| Compound | Space group | Method | Average volume per atom [A^3/atom] | experiment |
|---|---|---|---|---|
| PtTe | No. 166 | optB88-vdW | 24 | volume 22.65 Å³/atom (diffraction) |